## NbNi (space group P4/mmm)
DFT-LDA results
cell volume per atom: 13.6 Å³/atom

## FePtNi₄ (space group P2/m)
HISS results
cell volume per atom: 12.9 Å³/atom

## AuAg₂Zn (space group P4/mmm)
r2SCAN meta-GGA results
cell volume per atom: 16.5 Å³/atom

## In₂SbP (space group P-4m2)
r2SCAN meta-GGA results
cell volume per atom: 30.2 Å³/atom

## HgZnCdSe₃ (space group Cc)
r2SCAN meta-GGA results
cell volume per atom: 26.8 Å³/atom

## CdB₂ZrS₃O₃ (space group P1)
HISS results
cell volume per atom: 17.4 Å³/atom

## K₂Pd₂PtTe₄ (space group C2/m)
HSE06 hybrid DFT results
cell volume per atom: 31.6 Å³/atom

## Ta₃B₄ (space group Immm)
r2SCAN meta-GGA results
cell volume per atom: 10.3 Å³/atom
experimental value: volume 10.30 Å³/atom (diffraction)